{"compound": "rutile NbO2", "method": "DFT (r2SCAN)", "calculated density [g/cm3]": 5.874, "average distance from each atom to its closest neighbor [angstrom]": 2.006, "cell parameter a [angstrom]": 4.943, "c [angstrom]": 2.890, "⟨dNN⟩ (Nb site, 6-fold coordination) [angstrom]": 2.052, "measured": "density = 5.9 g/cm³ (rutile type), a = 4.84 Å (rutile)"}
{"compound": "TiSSe", "space_group": "C2/m", "method": "PBE+D3(BJ)", "average volume per atom [Å^3/atom]": 19}
{"compound": "AlCoTi4N2", "space_group": "P-6m2", "method": "LAK", "electronic density of states near the Fermi level (within about 0.2 eV) [states/eV per atom]": 0.747}
{"compound": "TaSbO5", "space_group": "I4mm", "system": "pressure: 7.5 GPa", "method": "DFT (PBEsol)", "electron band mass [m_0]": 1.27}
{"compound": "Bi4SbO4Br", "space_group": "C2/m", "method": "rev-vdW-DF2", "electronic density of states near the Fermi level (within about 0.2 eV) [states/eV per atom]": 0.079}
{"compound": "LiBaAs", "space_group": "P-6m2", "method": "DFT (PBEsol)", "lowest zone-center optical phonon frequency (negative if imaginary) [cm-1]": 78.25}
{"compound": "ordered Ge0.75Si0.25", "space_group": "P-3m1", "system": "uniaxial strain ∥ [0001]: -0.8%", "method": "RPBE", "average volume per atom [Å^3/atom]": 23}
{"compound": "NbLi2AsO6", "space_group": "R-3", "method": "HSE06@PBE", "calculated E_gap [eV]": 4.1}
{"compound": "FeNi3", "space_group": "R-3m", "system": "uniaxial strain ∥ [11-20]: +1%", "method": "EAM (force field)", "average volume per atom [Å^3/atom]": 11, "measured": "unstrained FeNi3 (Pm-3m): volume = 11.14 Å³/atom (diffraction)"}
{"compound": "ScInZn3O6", "space_group": "R3m", "method": "DFT (PBEsol)", "average volume per atom [Å^3/atom]": 12}
{"compound": "Ga2AlIn3P6", "space_group": "P31m", "system": "ε_biax = -1% in the (0001) plane", "method": "HSE06@PBE", "calculated E_gap [eV]": 1.8}
{"compound": "zinc-blende GaAs", "space_group": "F-43m", "system": "+2.4% biaxial strain in the (110) plane, other dimensions held", "method": "DFT (PBE)", "energy difference ΔE with respect to the unstrained lattice [meV atom⁻¹]": 11.31, "mean in-plane normal stress in the tension-positive convention [GPa]": 3.180}
{"compound": "ordered TiPtGe0.6Si0.4", "space_group": "R3m", "system": "ε_biax = -1.2% in the (0001) plane", "method": "DFT (PBEsol)", "average volume per atom [Å^3/atom]": 17}
{"compound": "InGa6YN8", "space_group": "P-42m", "method": "PET-MAD-S 1.6 (machine-learned potential)", "remark": "without LO-TO splitting", "highest-frequency Γ mode without LO–TO splitting [cm-1]": 695}
{"compound": "TiO2", "space_group": "Pca2_1", "system": "pressure: 10 GPa", "method": "PET-MAD-S 1.6 (machine-learned potential)", "average volume per atom [Å^3/atom]": 9, "measured": "TiO2 (P42/mnm) at ambient pressure: volume = 10.39 Å³/atom (diffraction)"}
{"compound": "Pb5C3Ge2", "space_group": "P3m1", "system": "at 1 GPa", "method": "DFT (r2SCAN)", "cell parameter a [angstrom]": 3.744, "c [angstrom]": 19.15, "calculated density [g/cm3]": 8.694, "average distance from each atom to its closest neighbor [angstrom]": 2.439, "minimum first-shell coordination distance d_min of Pb [angstrom]": 2.276, "relative volume change [%]": -2.890}